Task: estimate the DFT (PBE) result for Ga<sub>2</sub>NiLa (Cmmm).
Answer: density of states within about 0.2 eV of the Fermi energy 0.728 states/eV per atom

Q: What does DFT (LDA) give for ThHfSi<sub>2</sub>O<sub>8</sub> (I-4m2)?
A: The computed widest DOS gap near the Fermi level E<sub>F</sub> is 4.573 eV and the computed energy gap between occupied and unoccupied states is 4.573 eV.

Q: What does vdW-DF give for 3R-WS<sub>2</sub>?
A: The V/N is 20 Å³ per atom.
Measurements on it find a volume of 17.74 Å³/atom (diffraction).

Q: What does PET-MAD-S 1.6+D3(BJ) (machine-learned potential) give for Ti<sub>2</sub>AsPCl<sub>2</sub> (Pm)?
A: The V/N is 20 Å³ per atom.

Q: What does PET-OMAD-S (machine-learned potential) give for the (11-20) surface of ordered MgS<sub>0.5</sub>Se<sub>0.5</sub> (R3m) (10.1 Å thick film)?
A: The surface formation energy is 0.5 J m⁻².

Q: What does PET-OMAD-S (machine-learned potential) give for a neutral germanium vacancy defect (Vac<sub>Ge</sub>) (next to 1 C) in Ge<sub>3</sub>C (R3m) (28-atom supercell, Ge-rich conditions)?
A: The E<sub>form</sub> is 0.0 eV.

Q: What does DFT (LDA) give for a two-dimensional crystal of BiSbSeTe<sub>2</sub> (Pm) (2 monolayers) (remark: doubtful)?
A: The valence band maximum below the vacuum level is 5.7 eV.

Task: estimate the DFT (LDA) result for InBi<sub>2</sub>SbS<sub>2</sub>Te<sub>4</sub> (Pm) (remark: doubtful: the gap is so narrow that the bands may be inverted).
Answer: electron effective mass m* 0.12 m_0

Task: estimate the WC result for a neutral hafnium vacancy defect (Vac<sub>Hf</sub>) in a sheet of HfSSe (relative to the pure elements, supercell of 36 atoms) (remark: doubtful: it includes the strain energy of another functional's geometry).
Answer: E<sub>form</sub> 7.5 eV

Q: What does DFT (LDA) give for Na2LiSb (P63mc)?
A: The bulk modulus B<sub>0</sub> is 21 GPa.

Task: estimate the MACE-MPA-0 (machine-learned potential) result for PdMnTe<sub>2</sub> (P-3m1) (remark: without LO-TO splitting).
Answer: highest optical phonon frequency at Γ 127 cm-1

Task: estimate the DFT (r2SCAN) result for a substitutional arsenic impurity at the selenium site (As<sub>Se</sub>) (4-fold site) in GeSc<sub>2</sub>Se<sub>2</sub>Te<sub>2</sub> (Imm2) (doped with 10% arsenic).
Answer: unit-cell parameter a 5.688 Å, cell parameter along the b axis 5.721 Å, unit cell dimension c 11.47 Å, average nearest-neighbor distance at the 4-coordinate dopant site 2.693 Å and volumetric strain based on volume per atom 0.266 %

Task: estimate the r²SCAN+D3(BJ) result for AlSe (C2/m).
Answer: unit-cell parameter a 10.13 Å, cell parameter along the b axis 3.751 Å, unit cell dimension c 5.731 Å, mass per unit volume 3.358 g/cm³, avg. NN distance r<sub>NN</sub> 2.449 Å and cell angle beta (conventional cell) 105.8 deg

Task: estimate the PBE+rVV10L result for the (100) surface of SrPd2As2 (I4/mmm) (8.9 Å film) (remark: doubtful: it includes the strain energy of another functional's geometry).
Answer: surface formation energy 0.9 J m⁻²

Task: estimate the PBE+D3(BJ) result for a neutral selenium vacancy defect (Vac<sub>Se</sub>) (site 2 of 3) in ordered PtS<sub>0.5</sub>Se<sub>1.5</sub> (P3m1) (24-atom simulation cell).
Answer: mean outward displacement of first-shell atoms from the defect site -0.002 Å and maximum change in position of a host atom 0.055 Å

Q: What does DFT (LDA) give for a neutral molybdenum vacancy defect (Vac<sub>Mo</sub>) (site 1 of 2) in MoN (P6<sub>3</sub>/mmc) (32-atom simulation cell)?
A: The density of states within about 0.4 eV of the Fermi energy is 0.377 states/eV per atom.